Computed values

HfBi2SrO6 (space group R3, No. 146), at a pressure of 9 GPa by GGA-PBEsol (remark: without LO-TO splitting) → highest-frequency Γ mode without LO–TO splitting 656 cm-1
Ti2SSe3 (space group P-3m1, No. 164) by rVV10 (remark: without LO-TO splitting) → highest-frequency Γ mode without LO–TO splitting 337 cm-1
Y2InGaN4 (space group Amm2) by GGA-PBEsol (remark: without LO-TO splitting) → highest-frequency Γ mode without LO–TO splitting 589 cm-1
CoCu5 (space group P4/mmm), on the lattice of CoPt5 by r²SCAN (remark: without LO-TO splitting) → highest-frequency Γ mode without LO–TO splitting 134 cm-1
SnGeSi (space group P3m1, No. 156), (0001) plane strained biaxially by -1% by GFN1-xTB (tight binding) (remark: without LO-TO splitting) → highest-frequency Γ mode without LO–TO splitting 441 cm-1
La2PtPdP2 (space group P-6m2), +1% biaxial strain in the (0001) plane by HSE (remark: without LO-TO splitting) → highest-frequency Γ mode without LO–TO splitting 265 cm-1
TaRu2Co (space group P4/mmm) by GGA-PBEsol (remark: without LO-TO splitting) → highest-frequency Γ mode without LO–TO splitting 224 cm-1
B3 beryllium selenide, +2.4% biaxial (111) strain at constant perpendicular cell length by HSE (remark: without LO-TO splitting) → highest-frequency Γ mode without LO–TO splitting 494 cm-1 [experiment: BeSe (F-43m): highest zone-centre phonon = 501 cm⁻¹ (film, Raman scattering)]